{"formula": "YScAlInN₄", "sg": "Pmm2", "xc": "PET-MAD-S 1.6 (machine-learned potential)", "highest zone-centre vibration of the computed cell [cm⁻¹]": 685.3}
{"formula": "manganese ditelluride", "sg": "Pa3̄", "case": "(001) face, 13.4 Å film", "xc": "PBE", "surface energy [J/m2]": 0.32}
{"formula": "Ag₂In₃", "sg": "P3̄m1", "case": "(101̄0) face, 12.2 Å film", "xc": "vdW-DF-cx", "remark": "doubtful: it includes the strain energy of another functional's geometry", "surface energy [J/m2]": 0.87}
{"formula": "W₂MoSi₆", "sg": "C2/m", "case": "(100) face, 3.9 Å film", "xc": "WC", "density of states within about 0.2 eV of the Fermi level [states/eV per atom]": 0.844}
{"formula": "cubic cadmium sulfide", "sg": "F4̄3m", "xc": "MACE-MPA-0 (machine-learned potential)", "bulk modulus [GPa]": 51, "experiment": "CdS (P63mc): bulk modulus = 62 GPa"}
{"formula": "thorium oxysulfide", "sg": "P4/nmm", "case": "(100) face, 9.8 Å film", "xc": "HSE06", "electron affinity [eV]": 2.52}
{"formula": "Pd₂PtCo₃O₆", "sg": "C2/m", "xc": "PBEsol", "mean distance from Pd to its 2 nearest neighbours [Å]": 1.989, "mean distance from Pt to its 2 nearest neighbours [Å]": 1.977}
{"formula": "alpha-zirconium", "sg": "P6₃/mmc", "case": "(0001) face, 10.2 Å film", "xc": "PBEsol", "surface energy [J/m2]": 1.78, "experiment": "Zr (α (hcp), P63/mmc): mean surface energy = 1.9 J/m²"}
{"formula": "germanium telluride", "sg": "Ibam", "case": "two-dimensional crystal, 1 layer", "xc": "rev-vdW-DF2", "cleavage energy [J/m2]": 0.16}
{"formula": "Mg₂ZnO₃", "sg": "I4/mmm", "case": "N_O defect (next to 2 Mg and 4 Zn), under +0.75% of biaxial strain in the (001) plane, 6.67% N", "xc": "PBEsol", "remark": "doubtful", "net spin moment of the cell [μB]": 0.999}
{"formula": "WMoS₄", "sg": "Pmmn", "case": "two-dimensional crystal, 1 layer", "xc": "r2SCAN+D3(BJ)", "cleavage energy [J/m2]": 0.45}
{"formula": "stishovite (silica)", "sg": "P4₂/mnm", "case": "(110) face, 12.0 Å film", "xc": "PBE", "theoretical smallest direct gap [eV]": 3.932, "experiment": "bulk SiO2 (P42/mnm): optical gap = 8.75 eV (single crystal, 290 K, optical absorption threshold)"}
{"formula": "Cs₂Na₂SiO₄", "sg": "P1̄", "xc": "MACE-MPA-0 (machine-learned potential)", "shear modulus (Hill average) [GPa]": 9.31, "Young's modulus (Hill average) [GPa]": 25.41, "highest zone-centre vibration of the computed cell [cm⁻¹]": 874.2, "Poisson's ratio (Hill average)": 0.364, "longitudinal speed of sound in a polycrystal [km/s]": 3.367, "transverse speed of sound in a polycrystal [km/s]": 1.556}
{"formula": "Cu2HgZn", "sg": "Pmmm", "xc": "PET-MAD-S 1.6 (machine-learned potential)", "bulk modulus [GPa]": 105}
{"formula": "β-tin telluride", "case": "(001) face, 6.3 Å film", "xc": "LDA", "remark": "doubtful: it includes the strain energy of another functional's geometry", "surface energy [J/m2]": 0.24}
{"formula": "TiRuO4", "sg": "Cmmm", "xc": "PBE", "lattice constant a [Å]": 6.550, "lattice constant b [Å]": 6.666, "lattice constant c [Å]": 2.970, "density [g/cm³]": 5.454, "mean distance to the nearest neighbour [Å]": 1.973, "shortest distance between two atoms [Å]": 1.956}
{"formula": "Ti₄Mo₄C₅", "sg": "Cm", "case": "neutral V_C defect (site 1 of 4), 26-atom cell, from the pure elements", "xc": "PBE", "formation energy [eV]": 1.98}
{"formula": "NaCl-type tin arsenide", "xc": "RPBE+D3", "density of states within about 0.2 eV of the Fermi level [states/eV per atom]": 0.312, "mean Fermi velocity [10⁵ m/s]": 14.99}
{"formula": "WMoN₂", "sg": "P6₃/mmc", "case": "C_N defect, 1 in 16", "xc": "r2SCAN+SOC", "density of states within about 0.4 eV of the Fermi level [states/eV per atom]": 0.361}
{"formula": "sodium orthostannate", "sg": "P1̄", "case": "neutral Cuᵢ defect, 36-atom cell", "xc": "PBEsol", "largest shift of a host atom [Å]": 1.260}
{"formula": "ZrRuN₂", "sg": "R3̄m", "case": "(112̄0) face, 5.0 Å film", "xc": "PBE", "surface energy [J/m2]": 2.83}
{"formula": "Mg₆CrZnO₈", "sg": "P4/mmm", "case": "P_O defect (next to 4 Mg and 2 Zn), 1 in 16", "xc": "PBEsol", "lattice constant a [Å]": 4.292, "lattice constant c [Å]": 8.775, "mean distance from the doped site to its 6 nearest neighbours [Å]": 2.288, "change in volume per atom [%]": 5.824}
{"formula": "Ge3C", "sg": "P-6m2", "case": "neutral Ge vacancy (site 3 of 3), 32-atom cell", "xc": "r2SCAN", "mean outward shift of the defect site's first shell of neighbours [Å]": -0.443, "largest shift of a host atom [Å]": 0.467}
{"formula": "NaYAsBr", "sg": "R3m", "case": "(112̄0) face, 16.5 Å film", "xc": "LDA", "electron affinity [eV]": 2.96}
{"formula": "niobium nitride", "case": "slab model of the (112̄0) surface, about 8 Å thick, with Hf for the outermost Nb", "xc": "r2SCAN+SOC", "density of states within about 0.2 eV of the Fermi level [states/eV per atom]": 0.567}
{"formula": "magnesium sulfide", "sg": "P6₃mc", "case": "neutral V_Mg defect (site 1 of 2), 32-atom cell", "xc": "PBE+D3", "net spin moment of the cell [μB]": 2, "largest spin moment on one atom [μB]": 0.586}
{"formula": "MoPt₂", "sg": "Immm", "case": "(001) face, 16.5 Å film", "xc": "PET-OMat-S (machine-learned potential)", "surface energy [J/m2]": 2.11}
{"formula": "WPb₂", "sg": "P6₂22", "case": "(0001) face, 5.0 Å film", "xc": "PBE", "density of states within about 0.2 eV of the Fermi level [states/eV per atom]": 1.005}
{"formula": "sodium iron arsenide", "sg": "P4/nmm", "case": "(100) face, 5.9 Å film", "xc": "r2SCAN", "remark": "doubtful", "density of states within about 0.2 eV of the Fermi level [states/eV per atom]": 1.163}
{"formula": "InAl₂PAs₂", "sg": "Imm2", "case": "(100) face, 8.2 Å film", "xc": "rSCAN", "electron affinity [eV]": 4.11}
{"formula": "Cd5SSe2Te2", "sg": "R3m", "case": "Sb substituting for Te (site 1 of 2), 25% Sb", "xc": "PBE", "lattice constant a [Å]": 4.428, "lattice constant c [Å]": 55.39, "mean distance from the doped site to its 4 nearest neighbours [Å]": 2.858, "change in volume per atom [%]": -0.465}
{"formula": "mohite (dicopper tin trisulfide)", "xc": "PET-OMAD-S (machine-learned potential)", "volume [Å³/atom]": 19.5, "experiment": "volume = 20.06 Å³/atom (293 K, diffraction)"}